{"compound": "Fe3Ni2", "space_group": "Fmmm", "system": "+0.5% biaxial strain in the (001) plane", "method": "LDA (VWN)", "total magnetic moment per atom [μ_B/atom]": 1.58, "measured": "unstrained Fe0.6Ni0.4 (alloy, Fm-3m): saturation moment per atom 1.8 μB (experimental value quoted from Swartzendruber et al.)"}
{"compound": "Hf2TiSiO8", "space_group": "I-4m2", "system": "+1.2% shear strain between [110] and [001]", "method": "PBE", "CBM effective mass [m_e]": 1.70}
{"compound": "B1 ScAs", "system": "ε_biax = +1% in the (001) plane", "method": "PET-OMat-S (machine-learned potential)", "average volume per atom [Å³ per atom]": 21.0, "measured": "unstrained ScAs (Fm-3m): volume 20.39 Å³/atom (diffraction)"}
{"compound": "wurtzite MgO", "space_group": "P6_3mc", "system": "+2.4% uniaxial deformation along [0001]", "method": "r2SCAN", "E_strained − E_unstrained [meV/atom]": 1.538, "uniaxial normal stress (compression negative) [GPa]": 1.967}
{"compound": "Hg7ZnSe3Te5", "space_group": "R3m", "method": "PBEsol", "formation enthalpy [eV/atom]": -0.18}
{"compound": "HfTi3Si3Ge", "space_group": "Pm", "method": "PET-OMat-S (machine-learned potential)", "B0 [GPa]": 142}
{"compound": "Sr2OsO2S2", "space_group": "Imm2", "method": "MACE-MPA-0 (machine-learned potential)", "remark": "without LO-TO splitting", "maximum zone-center phonon frequency (no LO-TO splitting) [cm^-1]": 601}
{"compound": "In3GaP4", "space_group": "R3m", "system": "+2% uniaxial deformation along [0001]", "method": "PBE", "average volume per atom [Å³ per atom]": 25.3}
{"compound": "K2Mn2O3", "space_group": "P2_1/c", "system": "ε_biax = -2.25% in the (100) plane", "method": "PBE", "largest O–ligand distance in the first coordination shell [Å]": 2.140, "ε⊥ (normal to the (100) plane) [%]": 2.396}
{"compound": "WZ InP", "method": "PBEsol", "directional harmonic mean hole mass ⟨1/mh*⟩⁻¹ [m_e]": 0.147, "measured": "InP (P63mc): hole mass 0.25 m_e (nanostructure, in the basal plane, magneto-photoluminescence up to 29 T)"}
{"compound": "AlMoCo6", "space_group": "P4/mmm", "method": "PBEsol", "total magnetic moment per atom [μ_B/atom]": 0.07}
{"compound": "PbZnSSe", "space_group": "P3m1", "method": "PBE+U", "remark": "without LO-TO splitting", "maximum zone-center phonon frequency (no LO-TO splitting) [cm^-1]": 266}
{"compound": "Fe2PtPd", "space_group": "Pmmm", "system": "fixed Fe2PtNi cell", "method": "revPBE", "electronic DOS in a window of about ±0.2 eV centered on the Fermi energy [states/eV per atom]": 0.582, "⟨vF⟩ [10⁵ m/s]": 4.799, "spin polarisation in the vicinity of the Fermi level [%]": -30.64, "maximum atom-resolved spin moment [Bohr magnetons]": 2.768}
{"compound": "SiSn", "space_group": "I-4m2", "method": "optB88-vdW", "formation enthalpy [eV/atom]": 0.39}
{"compound": "cubic SrZrO3", "space_group": "Pm-3m", "system": "at 5 GPa", "method": "LAK", "CBM effective mass [m_e]": 0.52}
{"compound": "YRuBi", "space_group": "F-43m", "method": "PBEsol", "average volume per atom [Å³ per atom]": 23.7}
{"compound": "AlBN2", "space_group": "Amm2", "method": "PBE+D4", "average volume per atom [Å³ per atom]": 11.1}
{"compound": "TaAsBr", "space_group": "R3m", "system": "under 1 GPa", "method": "PBE+D3(BJ)", "remark": "doubtful: the average over energy may be far from the value at the Fermi level itself, and can even change the other way", "electronic DOS in a window of about ±0.2 eV centered on the Fermi energy [states/eV per atom]": 0.507}
{"compound": "VSn2S6", "system": "two-dimensional (2D) nanosheet, -1% in-plane biaxial strain", "method": "SevenNet-l3i5 (machine-learned potential)", "E_strained − E_unstrained [meV/atom]": 1.898, "average in-plane stress (tensile positive) [N/m]": -0.824}
{"compound": "GeSiCSn", "space_group": "R3m", "system": "ε_biax = -3% in the (0001) plane", "method": "PBE", "electronic DOS in a window of about ±0.2 eV centered on the Fermi energy [states/eV per atom]": 0.090, "E_strained − E_unstrained [meV/atom]": 25.23, "mean in-plane stress σ∥ (positive = tensile) [GPa]": -7.154}
{"compound": "In2BP2Sb", "space_group": "I4mm", "method": "PET-OMat-S (machine-learned potential)", "remark": "without LO-TO splitting", "maximum zone-center phonon frequency (no LO-TO splitting) [cm^-1]": 987}
{"compound": "TaTiN2", "space_group": "P-6", "method": "LAK", "electronic DOS in a window of about ±0.4 eV centered on the Fermi energy [states/eV per atom]": 0.333}
{"compound": "Ti2NbMoN4", "space_group": "P3m1", "system": "+0.5% uniaxial deformation along [1-100]", "method": "PBE", "average volume per atom [Å³ per atom]": 10.2}
{"compound": "K2BaGeO4", "space_group": "I-4", "system": "under 12 GPa", "method": "PBEsol", "average volume per atom [Å³ per atom]": 15.5}
{"compound": "WMoSe4", "space_group": "P-6m2", "system": "+2% biaxial strain in (0001), no Poisson relaxation", "method": "GFN1-xTB (tight binding)", "remark": "doubtful: it relaxed to a cell whose proportions differ from the given one's by over 8%", "lowest ω_opt(Γ) (< 0 if imaginary) [cm^-1]": 16.73}
{"compound": "Pd3Ni4", "space_group": "R3m", "system": "magnetic moments reversed on every other (11-20) plane", "method": "PBEsol", "average volume per atom [Å³ per atom]": 12.3}
{"compound": "Pb2TiSnO6", "space_group": "P4/mmm", "method": "PET-MAD-S 1.6 (machine-learned potential)", "average volume per atom [Å³ per atom]": 12.9}
{"compound": "HfNb2N3", "space_group": "I4/mmm", "method": "PBE", "computed bandgap [eV]": 0.00}
{"compound": "LuNi2O4", "space_group": "C2/m", "method": "PBE+U", "formation enthalpy [eV/atom]": -2.10}
{"compound": "TlGaPAs", "space_group": "Pmm2", "method": "PBEsol+D3", "formation enthalpy [eV/atom]": -0.07}
{"compound": "rock-salt SrS", "method": "PBE+D3", "static k value": 11.5, "measured": "static permittivity 9.4"}
{"compound": "K3As", "space_group": "Fm-3m", "system": "ε_biax = -1% in the (110) plane", "method": "LDA", "average volume per atom [Å³ per atom]": 29.5, "measured": "unstrained K3As (P63/mmc): volume 36.99 Å³/atom (diffraction)"}